crystal	space group	case	theory	remark	V/N [Å³/atom]	lab value
ordered In₀.₅Al₀.₅N	Pmc2₁	-1.6% biaxial strain parallel to (010)	r2SCAN-L	-	12.6	-
AlLaSeS	Pm	+1.6% biaxial strain parallel to (001)	rSCAN	-	24.3	-
AlAu₂Zr	P6₃/mmc	-	r2SCAN meta-GGA	-	18.5	-
VHfCa₂N₄	P2/m	-	r2SCAN meta-GGA	doubtful: a missing or small moment may come from starting with too little spin, or none	11.9	-
SnHgK₂SSe₃	Cm	-	r2SCAN meta-GGA	-	31.0	-
Sc₂S₂Te	Immm	-	r2SCAN meta-GGA	-	25.2	-
ZnBa₂SeO₆	Fm3̄m	-	GAM	-	13.5	-
alumina	Cmc2₁	+2% biaxial strain parallel to (001)	PET-OMat-S (machine-learned potential)	-	13.9	unstrained Al2O3 (R-3c): volume = 8.47 Å³/atom (diffraction)
ZrHfPbCaO₆	Cm	-	HSE06 hybrid DFT	-	13.5	-
Ni₄CaSiP₂	P4/mmm	-	r2SCAN meta-GGA	-	13.3	-
aluminum nitride	Fm3̄m	-	AFQMC	-	8.3	AlN (P63mc): volume = 10.43 Å³/atom (diffraction)
CuSCO₃F₃	R3̄	-	r2SCAN+D3(BJ)	-	12.3	-